First-principles data

* InGe<sub>2</sub>SbS<sub>5</sub>, two-dimensional crystal: LDA conduction-band effective mass 0.23 m₀
* Mn<sub>6</sub>AgAlC<sub>2</sub> in P4/mmm: PBEsol total magnetic moment per atom 1.08 μB per atom
* ordered Ge<sub>0.5</sub>Si<sub>0.5</sub>C in P-6m2, at 2 GPa: PBE+D3(BJ) computed bandgap 0.00 eV
* TiAl2 in Cmmm, +2% uniaxial strain along [010]: EAM (force field) ΔE vs. the undeformed cell 2.256 meV/atom, uniaxial stress (tension positive) 2.181 GPa
* ordered Hf<sub>0.5</sub>Ti<sub>0.5</sub>O<sub>2</sub> in P-4m2, at 6 GPa: PBE (remark: doubtful) m<sub>h</sub>* (harmonic average over directions) 1.173 m₀
* CoPt2Ni in Cmmm, +1.5% biaxial strain in the (100) plane, other dimensions held: PBEsol (remark: not the ground state) total magnetic moment per atom 0.00 μB per atom
* ordered Hf<sub>1.5</sub>Ti<sub>0.5</sub>AlC in P-6m2: PET-MAD-S 1.6 (machine-learned potential) mean atomic volume 15.8 Å³ per atom
* V<sub>5</sub>P<sub>4</sub>Br<sub>4</sub> in Cm, +2% biaxial strain in the (001) plane: MACE-MPA-0 (machine-learned potential) mean atomic volume 20.5 Å³ per atom
* Li<sub>2</sub>Sr<sub>2</sub>CTe in Pmn2<sub>1</sub>: PBEsol lattice parameter a 4.110 Å, lattice constant b 7.515 Å, lattice constant c 8.452 Å, crystallographic density D<sub>x</sub> 4.183 g/cm^3, average distance from each atom to its closest neighbor 2.526 Å, smallest first-neighbour distance of tellurium 2.772 Å
* KLaHfScO<sub>6</sub> in F-43m: vdW-DF-C09 (remark: doubtful: it includes the strain energy of another functional's geometry) formation energy per atom -3.25 eV per atom
* Sr2STe in R-3m: SCAN computed bandgap 1.92 eV
* TiNb<sub>5</sub>CN<sub>5</sub> in P4mm: PET-OMat-S (machine-learned potential) G<sub>VRH</sub> 103.9 GPa, VRH-averaged elastic modulus E 277.2 GPa, elastic stiffness coefficient c<sub>11</sub> 454.9 GPa, elastic stiffness coefficient c<sub>12</sub> 272.4 GPa, elastic stiffness coefficient c<sub>13</sub> 135.1 GPa, elastic stiffness coefficient c<sub>33</sub> 521.5 GPa
* TiSi<sub>2</sub>O<sub>6</sub> in C222, -0.75% biaxial strain in the (001) plane: PBE conduction-band effective mass 3.24 m₀
* CoH<sub>3</sub> in R-3c: PET-OMat-S (machine-learned potential) formation energy per atom 0.29 eV per atom
* TiMo<sub>3</sub>S<sub>8</sub> in P-6m2: GFN1-xTB (tight binding) (remark: doubtful: it relaxed to a cell whose proportions differ from the given one's by over 8%) mean atomic volume 17.8 Å³ per atom
* Hf2ZrC3 in Cmcm: rev-vdW-DF2 (remark: doubtful: it includes the strain energy of another functional's geometry) formation energy per atom -1.10 eV per atom
* Zr<sub>2</sub>TiSe<sub>6</sub>, two-dimensional crystal: BLYP E<sub>vac</sub> − E<sub>F</sub> 4.95 eV
* 4H-SiC in P6<sub>3</sub>mc, +1.2% biaxial strain in the (0001) plane: non-SCC DFTB (tight binding) lowest zone-center optical phonon frequency (negative if imaginary) 197.9 cm-1
* CsAu3O2 in P-3m1, on the lattice of CsAg3O2: HSE06+D3(BJ) computed bandgap 2.40 eV
* Ba in Im-3m: optB88-vdW elastic stiffness coefficient c<sub>44</sub> 10.77 GPa, VRH Poisson's ratio 0.230, polycrystalline P-wave velocity 2.140 km/s, shear sound speed (polycrystalline) 1.268 km/s, elastic Debye temperature θ<sub>D</sub> 106.8 K [lab value: C44 9.5 GPa (300 K, inelastic neutron scattering), Poisson's ratio 0.28 (bcc, polycrystal, derived from measured elastic moduli), longitudinal speed of sound 2080 m/s (295 K), transverse speed of sound 1160 m/s, or 1.16 km/s (295 K), Debye temperature 110 K (low temperature)]
* spinel Hf<sub>3</sub>N<sub>4</sub>: PBEsol (remark: doubtful) direction-averaged optical dielectric constant 9.500, n<sub>avg</sub> (long-wavelength limit, mean over directions) 3.082
* Mo2SeS3, sheet, +1.6% uniaxial strain along a shortest lattice vector, other dimensions held: HSE06@PBE computed bandgap 2.14 eV
* ordered In<sub>0.25</sub>Ga<sub>0.25</sub>Al<sub>0.5</sub>N in Cm: PBEsol lattice parameter a 11.88 Å, lattice constant b 3.226 Å, lattice constant c 5.605 Å, crystallographic density D<sub>x</sub> 5.154 g/cm^3, average distance from each atom to its closest neighbor 1.928 Å, lattice angle β of the conventional cell 117.9 °
* YTaC2 in R-3m: PET-MAD-S 1.6 (machine-learned potential) (remark: without LO-TO splitting) highest-frequency Γ mode without LO–TO splitting 647 cm-1
* SbTe4 in P4/mcc, +2.4% biaxial strain in the (001) plane, other dimensions held: PBEsol (remark: doubtful) electronic density of states near the Fermi level (within about 0.2 eV) 0.483 states/eV per atom, ΔE vs. the undeformed cell 14.97 meV/atom
* LaYAl<sub>2</sub>O<sub>6</sub> in I-42m, +1.6% biaxial strain in the (001) plane: PBEsol computed minimum vertical band gap 3.741 eV
* ordered Rb<sub>0.5</sub>Na<sub>0.5</sub>BiF<sub>4</sub> in P2/m: WC (remark: doubtful) conduction-band effective mass 1.34 m₀
* lonsdaleite Ge: PBEsol (remark: without LO-TO splitting) highest-frequency Γ mode without LO–TO splitting 290 cm-1 [lab value: highest zone-centre phonon 299 cm⁻¹ (4-layer polytype, powder, Raman)]
* NiCl<sub>2</sub>, two-dimensional crystal, +1.2% biaxial strain in its plane: HSE06 ionization potential (IP) 8.02 eV
* CoO in R3m: MACE-MPA-0 (machine-learned potential) (remark: doubtful) mean atomic volume 12.3 Å³ per atom [lab value: CoO (Fm-3m): volume 9.71 Å³/atom (diffraction)]
* ordered AgGa<sub>0.5</sub>Al<sub>0.5</sub>O<sub>2</sub> in C2/m, at 5 GPa: HSE06@PBE computed minimum vertical band gap 2.888 eV
* WRu in P-6m2: SCAN formation energy per atom 0.13 eV per atom